Q: What does r2SCAN give for Ba2TeH2 [P-3m1] (at 8 GPa)?
A: The cell volume per atom is 25.0 Å^3/atom.

Task: estimate the r2SCAN result for LaMg2Si2 [P4/mmm].
Answer: electrical resistivity at 300 K 20.9 μΩ·cm

Q: What does HSE06 give for In2Ga3P4Sb [Cm] (lattice parameters set to Ga3In2As4Sb values)?
A: The theoretical band-gap energy is 0.73 eV.

Task: estimate the PBEsol result for ZrGaAl2 [I4/mmm].
Answer: formation energy from the elements -0.52 eV/atom

Q: What does HSE06 give for K2NiF4-type MgRb2F4?
A: The formation energy from the elements is -3.22 eV/atom.

Q: What does r²SCAN+D3(BJ) give for scheelite-type VScO4 [I41/a] ((001) plane strained biaxially by +0.75%)?
A: The static k value is 22.1.

Task: estimate the HSE06 result for InAl3As2Sb2 [R3m] (+3% biaxial strain in the (0001) plane).
Answer: out-of-plane strain normal to (0001) -1.480 %

Q: What does r2SCAN give for FeCa2O3 [Immm]?
A: The magnetic moment is 0.66 μB/atom.

Q: What does HSE06 give for Sn2LiAgBr6 [R3] (lattice parameters set to NaLiSn2Br6 values)?
A: The theoretical minimum vertical band gap is 3.799 eV.

Q: What does r²SCAN+D3(BJ) give for Te4AsP3Se2 [Cm]?
A: The CBM effective mass is 0.15 m0.

Q: What does PBEsol give for L12 Rh3Ta (uniaxial [001] strain of +1.2%)?
A: The cell volume per atom is 14.3 Å^3/atom.
As measured, unstrained Rh3Ta (Pm-3m) has a volume of 14.38 Å³/atom (diffraction).

Q: What does PBEsol give for Zn4S2SeTe [Pm] (+1.6% uniaxial deformation along [100], cell otherwise fixed) (remark: doubtful)?
A: The static k value is 10.3.

Q: What does r2SCAN give for Si7C [P-4m2] (at 5 GPa)?
A: The cell volume per atom is 16.7 Å^3/atom.

Task: estimate the PET-MAD-S 1.6 (machine-learned potential) result for CdHgZn4S2Te4 [C222].
Answer: bulk modulus 51 GPa

Q: What does LDA give for MoLa6O12 [R-3] (at 2 GPa)?
A: The theoretical band-gap energy is 2.47 eV.

Q: What does PBEsol give for Sr2SbBr [I41/amd]?
A: The reciprocal of the direction-averaged inverse hole effective mass is 0.337 m0, the G_H is 17.49 GPa, the polycrystalline Young's modulus (Hill) is 43.32 GPa, the C11 is 80.13 GPa, the C12 is 10.21 GPa and the C13 is 9.64 GPa.